Computed values

HISS+SOC predicts that ZnAu$_{2}$Al (P6$_{3}$/mmc, no. 194) has a theoretical band gap of 0.00 eV.
r²SCAN predicts that ordered Sr$_{1.5}$Ca$_{0.5}$MgSe$_{3}$ (C2, no. 5) has an E$_{f}$ of -1.99 eV per atom.
r²SCAN-L predicts that Ti3CuB4 (Pmmm) (remark: doubtful: it includes the strain energy of another functional's geometry) has an E$_{f}$ of -0.80 eV per atom.
HSE gives β-cristobalite SiO$_{2}$ (I$\bar{4}$2d, no. 122) (biaxially strained by +4.5% in the (110) plane) a theoretical lowest direct bandgap of 7.141 eV, an elastic strain energy of 17.15 meV/atom and a mean in-plane stress σ$_{∥}$ (positive = tensile) of 3.861 GPa. When unstrained SiO2 (P42/mnm) is measured, the optical gap is 8.75 eV (single crystal, 290 K, optical absorption threshold).
GGA-PBEsol predicts that WRu$_{2}$Cu (Pmmm, no. 47) has a volume of 13.5 Å³ per atom.
PBEsol+DMFT predicts that NiTe (R$\bar{3}$m, no. 166) has a theoretical band gap of 0.00 eV.
Stillinger-Weber (force field) predicts that CdZn$_{5}$S$_{4}$Te$_{2}$ (Cm, no. 8) has a volume of 23.6 Å³ per atom.
PBEsol+DMFT gives YRh$_{2}$Zn$_{3}$ (P6/mmm, no. 191) a theoretical band gap of 0.00 eV.
PET-MAD-S 1.6+D3(BJ) (machine-learned potential) gives ordered Sc$_{0.5}$Al$_{0.5}$N (P$\bar{4}$m2, no. 115) (biaxially strained by +1% in the (110) plane) a volume of 12.3 Å³ per atom.
HSE predicts that ZnZrRuRh (F$\bar{4}$3m, no. 216) has a C44 of 86.61 GPa, an isotropic Poisson ratio (VRH) of 0.315, an aggregate compressional wave velocity V$_{P}$ of 5.503 km/s, an aggregate shear-wave velocity V$_{S}$ of 2.861 km/s and a Debye temperature from elastic constants of 384.1 K.
GGA-PBEsol predicts that TaRu$_{3}$ (I4/mmm, no. 139) (using the WRu$_{3}$ cell parameters) has a ρ$_{ph}$(300 K) in the ab plane of 14.44 μΩ·cm, a phonon-limited resistivity along the c axis at 300 K of 13.26 μΩ·cm, a λ$_{e}$-ph of 0.624 and a conduction-electron mean free path at 300 K of 4.705 nm.
PET-OMAD-S (machine-learned potential) predicts that zircon-type HfSiO$_{4}$ has a volume of 10.7 Å³ per atom. In experiments on HfSiO4 (I41/amd), the volume is 10.73 Å³/atom (diffraction).
GGA-PBEsol predicts that infinite-layer CaCuO$_{2}$ (biaxially strained by +1% in the (100) plane) has an electronic DOS in a window of about ±0.2 eV centered on the Fermi energy of 0.177 states/eV per atom, a mean Fermi velocity ⟨v$_{F}$⟩ of 6.677 10⁵ m/s, an elastic strain energy of 1.419 meV/atom and a mean in-plane stress σ$_{∥}$ (positive = tensile) of 2.257 GPa.
PBEsol+DMFT gives Zr$_{2}$FeZn (P4/mmm, no. 123) a theoretical band gap of 0.00 eV.
GGA-PBEsol predicts that K$_{3}$Ag$_{3}$As$_{2}$ (R$\bar{3}$m, no. 166) (remark: doubtful) has an average ε$_{∞}$ of 8.637 and a polarization-averaged long-wavelength refractive index of 2.939.
PET-OMat-S (machine-learned potential) predicts that Mg$_{6}$LaTi (P4/mmm, no. 123) (remark: not the ground state) has a C44 of 40.34 GPa, an isotropic Poisson ratio (VRH) of 0.247, an aggregate compressional wave velocity V$_{P}$ of 5.182 km/s, an aggregate shear-wave velocity V$_{S}$ of 3.005 km/s and a Debye temperature from elastic constants of 346.0 K.
SCAN gives Nb$_{2}$WAl (P4/mmm, no. 123) an electronic DOS in a window of about ±0.4 eV centered on the Fermi energy of 0.677 states/eV per atom.
DFT-LDA gives chalcopyrite-type NaPN$_{2}$ a volume of 10.5 Å³ per atom. In the lab, it shows a volume of 10.78 Å³/atom (diffraction).
MGGAC gives Cs$_{3}$F$_{2}$Br (P$\bar{3}$m1, no. 164) (remark: doubtful) an electron effective mass of 0.62 m_e.
HSE gives Cu2GaSi (P4/mmm) (on the lattice of Ni2GaSi) a theoretical band gap of 0.00 eV.
r²SCAN gives BeHg$_{3}$TeS$_{3}$ (R3m, no. 160) (-0.8% strain applied along the [1$\bar{1}$00] axis) a volume of 24.7 Å³ per atom.
r²SCAN gives Ge$_{6}$S$_{3}$Se$_{2}$Te (C2/m, no. 12) an average distance from the Ge site to its 6 nearest neighbors of 2.857 Å.
r²SCAN predicts that SrZn$_{2}$Si$_{2}$N (Fmmm, no. 69) has a length of lattice vector a of 5.762 Å, a lattice parameter b of 5.766 Å, a c lattice constant of 12.36 Å, a density of 4.669 g/cm3, an avg. NN distance r$_{NN}$ of 2.155 Å and an avg. distance from Zn to its 4 NNs of 2.461 Å.
r²SCAN+rVV10 gives MoN$_{2}$F$_{4}$ (P$\bar{1}$, no. 2) (under an applied pressure of 4 GPa) a volume of 13.2 Å³ per atom.
r²SCAN predicts that ordered Ga$_{0.2}$Al$_{0.8}$As$_{0.2}$Sb$_{0.8}$ (R3m, no. 160) (biaxially strained by -1.5% in the (0001) plane) has an elastic strain energy of 5.061 meV/atom and a mean in-plane stress σ$_{∥}$ (positive = tensile) of -1.966 GPa.
GGA-PBEsol gives Mg4Bi2O (I4/mmm) a volume of 20.2 Å³ per atom.
DFT-LDA predicts that Ti3Sn (Cmcm) has an electronic DOS in a window of about ±0.4 eV centered on the Fermi energy of 1.199 states/eV per atom.
PET-MAD-S 1.6 (machine-learned potential) gives Y$_{2}$Se$_{3}$ (R$\bar{3}$c, no. 167) a B$_{0}$ of 61 GPa.
r²SCAN gives CoPt$_{2}$NiSi$_{2}$ (R3m, no. 160) a length of lattice vector a of 3.807 Å, a c lattice constant of 19.57 Å, a density of 11.44 g/cm3, an avg. NN distance r$_{NN}$ of 2.285 Å, a shortest Ni–neighbor distance in the first coordination shell of 2.244 Å and a longest Ni bond length in the first coordination shell of 2.308 Å.
GGA-PBEsol predicts that Al$_{3}$Ga$_{3}$P$_{4}$As$_{2}$ (P3m1, no. 156) has a B$_{0}$ of 80 GPa.
SevenNet-0 (machine-learned potential) predicts that Nb2W3Cr4 (P-3m1) has a B$_{0}$ of 265 GPa.
vdW-DF3-opt2 predicts that ordered SbTeSe$_{0.5}$S$_{0.5}$ (P$\bar{1}$, no. 2) has a volume of 29.5 Å³ per atom.